Simulation summary

When triclinic C6H12N2PdS4 [P-1] (-3% biaxial strain in the (100) plane) is calculated with PBEsol+DMFT, the calculated E_g is 2.38 eV.

When tetragonal VFe5Al4 [P4/mmm] is calculated with DFT (PBEsol), the K_0 is 205 GPa.

We ran DFT (PBEsol) on GdF3 [P63/m] and found that its K_0 is 68 GPa.

When monoclinic Ru4Ag2CuNi5 [Cm] (Cm order with 22% unlike pairs) is calculated with r2SCAN meta-GGA, the volume per atom is 13.2 Å^3/atom.

We ran DFT-LDA on LiNbPtZn [F-43m] and found that its volume per atom is 13.9 Å^3/atom.

We ran r2SCAN meta-GGA on cubic Mg3CuN [Pm-3m] and found that its N(E) within ~0.2 eV of E_F is 0.274 states/eV per atom, its Hill shear modulus is 53.69 GPa, its Hill Young's modulus E_H is 132.6 GPa, its elastic constant C11 is 152.5 GPa, its elastic constant C12 is 48.86 GPa and its elastic constant C44 is 54.96 GPa.

We ran MGGAC on trigonal Li3LaAs2 [P-3m1] and found that its calculated lowest direct band-gap energy E_dir is 1.516 eV.

When orthorhombic C7H9N [Fdd2] (at 2 GPa) is calculated with r²SCAN+D3(BJ), the volume per atom is 7.9 Å^3/atom. Experimentally, C7H9N (Fdd2) at ambient pressure has a volume of 9.48 Å³/atom (120 K, diffraction).

When cubic PtTi7 [Fm-3m] is calculated with EAM (force field), the volume per atom is 17.4 Å^3/atom.

We ran HLE17 on rhombohedral MgCdSeTe [R3m] and found that its hole conductivity effective mass (directional harmonic mean) is 0.398 mₑ.

When Pt6Mn5Fe [C2/m] is calculated with HSE06 hybrid DFT (remark: doubtful), the volume per atom is 15.5 Å^3/atom.

When rhombohedral CaLa2ZrO6 [R-3] is calculated with r2SCAN meta-GGA, the calculated E_g is 4.81 eV.

We ran HSE06 hybrid DFT on Ba3ZnP2O [P4/mmm] and found that its volume per atom is 31.3 Å^3/atom.

When rhombohedral KBr3 [R-3m] is calculated with HSE06 hybrid DFT, the calculated lowest direct band-gap energy E_dir is 3.571 eV, the elastic constant C11 is 8.45 GPa, the elastic constant C12 is 5.94 GPa, the elastic constant C13 is 7.82 GPa, the elastic constant C33 is 20.50 GPa and the elastic constant C44 is 0.53 GPa.

When tetragonal Ba2AgLiTe2F2 [P-4m2] is calculated with DD-RSH-CAM, the calculated E_g is 3.41 eV.

When monoclinic Cu4ZnHgGe2S2Se6 [Cm] is calculated with HSE06 hybrid DFT, the calculated lowest direct band-gap energy E_dir is 0.859 eV.

We ran HSE06 hybrid DFT on orthorhombic La3Ag2NiGa2Sn [Amm2] and found that its N(E) within ~0.4 eV of E_F is 0.508 states/eV per atom.

When tetragonal Hf4TaN4 [I4/m] is calculated with r2SCAN meta-GGA, the elastic constant C33 is 506.9 GPa, the elastic constant C44 is 137.1 GPa, the Poisson's ratio ν_H in the Hill approximation is 0.248, the aggregate compressional wave velocity V_P is 5.817 km/s, the aggregate shear-wave velocity V_S is 3.367 km/s and the θ_D from the mean sound velocity is 479.5 K.

We ran r²SCANh on open-framework Si (Si24) (-0.8% uniaxial strain along [001]) and found that its calculated E_g is 1.12 eV. In the lab, unstrained Si (Si24, orthorhombic, Cmcm) shows a band gap of 1.3 eV (direct, approximate value).

We ran r²SCAN+rVV10 on monoclinic C6HCl2N3O6 [C2] and found that its ΔE_f is -0.11 eV per atom.

We ran DFT (PBEsol) on GaBN2 [R3m] and found that its lowest optical phonon frequency at Γ (imaginary shown as negative) is 107.4 cm-1.

We ran SCAN on orthorhombic CdZn4S3Te2 [Imm2] (remark: doubtful: it includes the strain energy of another functional's geometry) and found that its ΔE_f is -0.68 eV per atom.

We ran r2SCAN meta-GGA on Zn2CrO4 [C2/c] (remark: doubtful) and found that its conduction-band effective mass is 1.90 mₑ.

When orthorhombic Rh2GeAs [Pmc2_1] is calculated with HSE12, the calculated E_g is 0.00 eV.

When orthorhombic CrMnO2F2 [Cmmm] is calculated with r²SCAN+rVV10, the ΔE_f is -2.57 eV per atom.

We ran WC on trigonal TiNi2Si6 [P-3m1] (-3% biaxial strain in the (0001) plane) and found that its N(E) within ~0.2 eV of E_F is 0.381 states/eV per atom.

When Mg2Cd3SeSTe3 [C2221] is calculated with r2SCAN meta-GGA, the hole conductivity effective mass (directional harmonic mean) is 0.396 mₑ.

When tetragonal Zn2B2SiO7 [P-42_1m] is calculated with SevenNet-0 (machine-learned potential), the volume per atom is 9.4 Å^3/atom.

When trigonal Ru2Si3 [P-3m1] is calculated with r2SCAN meta-GGA, the N(E) within ~0.2 eV of E_F is 0.499 states/eV per atom.

We ran DFT-LDA on hexagonal CaPtO3 [P6_322] (remark: doubtful) and found that its hole conductivity effective mass (directional harmonic mean) is 2.227 mₑ.

We ran HSE06 hybrid DFT on tetragonal PbCaSn2O6 [P4/mmm] and found that its ρ is 7.286 g/cm³, its average nearest-neighbor distance is 2.187 Å, its lattice constant a is 5.721 Å, its unit cell dimension c is 4.043 Å and its mean bond length between the Pb site and its 12 nearest neighbours is 2.882 Å.

We ran rev-vdW-DF2 on trigonal Pb4Zn4S7Se [P3m1] and found that its ΔE_f is -0.59 eV per atom.